DFT results

## Al4P2AsSb in P-4m2
PET-OMat-S (machine-learned potential) results
volume: 23.6 Å³/atom

## RbO3Br in R3m
DFT (LDA) results
volume: 16.2 Å³/atom

## Tl2PtCl6 in Fm-3m
DFT-PBEsol results
volume: 25.2 Å³/atom
lab value: volume 25.79 Å³/atom (diffraction)

## GaIr2Zr in P4/mmm
vdW-DF3-opt1 results
volume: 15.7 Å³/atom

## Sb2Se2Te in R-3m, -2% uniaxial strain along [11-20]
HSE06+D3(BJ) results
volume: 26.6 Å³/atom
lab value: unstrained Sb2Se2Te (R3m): volume 28.79 Å³/atom (diffraction)

## Hf2SSeTe2 in Pm
r²SCAN+rVV10 results
volume: 27.4 Å³/atom

## Na2GeN2 in I4/mmm
CHGNet 0.3.0 (machine-learned potential) results
volume: 15.6 Å³/atom

## Sn2LiNaCl6 in R3
HISS+SOC results
volume: 28.7 Å³/atom

## ScSb3SeTe5 in Pm
r²SCAN+D3(BJ) results
volume: 31.4 Å³/atom

## GeSn4SeTe4 in I4mm
HISS results
volume: 30.5 Å³/atom

## Sn2Cd3Se4Te in R3m
DFT-r2SCAN results
volume: 25.7 Å³/atom

## TiNbC in Pmmn
DFT-r2SCAN results
volume: 13.6 Å³/atom

## IrNaCs2Cl6 in Fm-3m, +1.6% uniaxial strain along [110]
PET-OMAD-S (machine-learned potential) results
volume: 26.7 Å³/atom

## NiSiP2 in P-4m2
PET-OMat-S (machine-learned potential) results
volume: 17.0 Å³/atom

## ordered Ba0.5Sr0.5As in P-6m2
DFT-r2SCAN results
volume: 33.9 Å³/atom

## SiC2As4 in Pn-3m
DFT-r2SCAN results
volume: 69.9 Å³/atom

## Nb2HfN3 in P-6m2
MS2 results
volume: 10.8 Å³/atom

## Pr2Co3CuB4 in C222
DFT-PBEsol results
volume: 12.1 Å³/atom

## Nb5Ta2 in I4/mmm
DFT-HSE06 results
volume: 17.9 Å³/atom

## BiSF in Pnma
r²SCAN+D3(BJ) results
volume: 18.7 Å³/atom

## ordered BiTe0.5S0.5 in R3m
OFR2 results
volume: 27.8 Å³/atom

## Hf2Ge in I4/mcm
DFT (LDA) results
volume: 18.3 Å³/atom

## Zn3Cd2S2Te3 in R3m
DFT-HSE06 results
volume: 27.6 Å³/atom

## AgNa2Cl3 in Immm, +1% biaxial strain in the (001) plane
PBE0 results
volume: 22.5 Å³/atom